According to AM05, TiRuNiAl [P4mm] has a ΔE$_{f}$ of -0.65 eV/atom.
At the optB86b-vdW level, A15 Fe [Pm$\bar{3}$n] (+2.4% biaxial strain in the (001) plane) shows a magnetic moment per atom of 2.41 μB/atom. As measured, unstrained Fe (Im-3m) has a saturation moment per atom of 2.22 μB (bulk).
At the r²SCAN level, NaLiO [F$\bar{4}$3m] shows a calculated E$_{gap}$ of 3.74 eV.
At the OFR2 level, KRhTe2 [P-3m1] shows a ΔE$_{f}$ of -0.69 eV/atom.
According to HSE, RuCoPbO$_{6}$ [P312] (remark: doubtful; without LO-TO splitting) has a maximum zone-center phonon frequency (no LO-TO splitting) of 733 cm-1.
According to r²SCAN, InFeF$_{6}$ [P$\bar{1}$] (-0.5% uniaxial strain along [11-20]) has an average volume per atom of 13.6 Å³/atom.
According to r2SCAN-L, Ga4AsPSb2 [I-4] has a calculated direct gap E$_{g}$,dir of 0.684 eV.
At the LAK level, Ca$_{6}$AlPbO$_{2}$ [Fm$\bar{3}$m] shows a calculated E$_{gap}$ of 0.00 eV.
At the r²SCAN level, In$_{2}$Ga$_{2}$AsP$_{3}$ [R3m] (at 0.5 GPa) (remark: without LO-TO splitting) shows a maximum zone-center phonon frequency (no LO-TO splitting) of 473 cm-1.
According to GGA-PBEsol, YPt$_{3}$P [P4mm] (-3% biaxial strain in the (001) plane, other dimensions held) has a min. optical phonon freq. at Γ (imag. as negative) of 91.53 cm-1.
According to PET-MAD-S 1.6+D3(BJ) (machine-learned potential), InGaTe$_{3}$ [Cmc2$_{1}$] (+3% uniaxial strain along [100]) (remark: without LO-TO splitting) has a maximum zone-center phonon frequency (no LO-TO splitting) of 229 cm-1.
At the HSE level, In$_{4}$NP$_{2}$As [R3m] (at 6 GPa) shows a calculated E$_{gap}$ of 0.00 eV.
At the N12 level, ordered Cd$_{0.8}$Zn$_{0.2}$Se [I$\bar{4}$m2] shows an average volume per atom of 27.2 Å³/atom.
At the GGA-PBEsol level, HfInS$_{2}$ [R$\bar{3}$m] shows an incompressibility of 42 GPa.
At the RPA@r2SCAN level, TiWAu [P$\bar{3}$m1] shows a ΔE$_{f}$ of -0.03 eV/atom.
According to GGA-PBEsol, VAu$_{3}$ [P4/mmm] (remark: not the ground state; doubtful) has a ΔE$_{f}$ of -0.03 eV/atom.
At the GGA-PBEsol level, SiC [Imm2] (+1.6% biaxial strain in the (100) plane) (remark: without LO-TO splitting) shows a maximum zone-center phonon frequency (no LO-TO splitting) of 880 cm-1. In the lab, unstrained SiC (3-layer polytype, F-43m) shows a highest zone-centre phonon of 795 cm⁻¹ (Raman).
According to LAK, SnC3Si6 [Cm] has a calculated E$_{gap}$ of 0.00 eV.
At the GGA-PBEsol level, LaTiRh$_{2}$Zn [I$\bar{4}$m2] shows a min. optical phonon freq. at Γ (imag. as negative) of 90.90 cm-1.
According to GGA-PBEsol, SrPt3Ga2 [P6/mmm] has a ΔE$_{f}$ of -0.87 eV/atom.
According to PET-MAD-S 1.6 (machine-learned potential), KVBrCl5 [Imm2] has an isotropic shear modulus μ (Hill approximation) of 9.16 GPa, an isotropic Young's modulus in the Voigt–Reuss–Hill (VRH) scheme of 21.61 GPa, a largest normal-mode wavenumber at the simulation cell's Brillouin-zone center of 349.8 cm-1, an isotropic Poisson ratio (VRH) of 0.180, an isotropic aggregate V$_{P}$ of 3.079 km/s and a polycrystalline transverse sound velocity of 1.923 km/s.
At the GGA-PBEsol level, BaIrH$_{6}$ [R$\bar{3}$m] (remark: without LO-TO splitting) shows a maximum zone-center phonon frequency (no LO-TO splitting) of 2089 cm-1.
According to PBE0, K$_{2}$CaCdBiSb [I2$_{1}$2$_{1}$2$_{1}$] has a calculated direct gap E$_{g}$,dir of 1.568 eV.
According to PET-OMat-S (machine-learned potential), Y$_{3}$PdAg$_{2}$ [P4/mmm] (remark: without LO-TO splitting) has a maximum zone-center phonon frequency (no LO-TO splitting) of 146 cm-1.
According to PBEsol+D3(BJ), LiSrAs [P$\bar{6}$m2] has a directionally averaged hole effective mass (harmonic mean) of 0.499 mₑ.
According to PBEsol+D3(BJ), CaAl$_{2}$S$_{4}$ [P$\bar{4}$2m] (remark: without LO-TO splitting) has a maximum zone-center phonon frequency (no LO-TO splitting) of 504 cm-1.
At the r²SCAN level, ScTa3Ag4 [I4mm] shows an electronic DOS in a window of about ±0.2 eV centered on the Fermi energy of 0.568 states/eV per atom.
According to PBE0, CsCl2 [C2/m] has a calculated E$_{gap}$ of 4.87 eV.
At the HSE level, CaNi$_{4}$O$_{8}$ [R$\bar{3}$m] (-0.5% uniaxial strain along [0001]) shows a calculated E$_{gap}$ of 1.62 eV.
According to HSE, TlMgZnBO$_{3}$Br$_{2}$ [R3] has a calculated E$_{gap}$ of 4.40 eV.
At the GGA-PBEsol level, Ta$_{4}$Co$_{3}$ [P6/mmm] shows a C$_{33}$ of 493.9 GPa, a C$_{44}$ of 92.28 GPa, an isotropic Poisson ratio (VRH) of 0.273, an isotropic aggregate V$_{P}$ of 5.288 km/s, a polycrystalline transverse sound velocity of 2.956 km/s and a θ$_{D}$^el of 404.9 K.
At the r²SCAN level, MgB$_{2}$SiN$_{4}$ [I$\bar{4}$2m] shows an average volume per atom of 8.1 Å³/atom.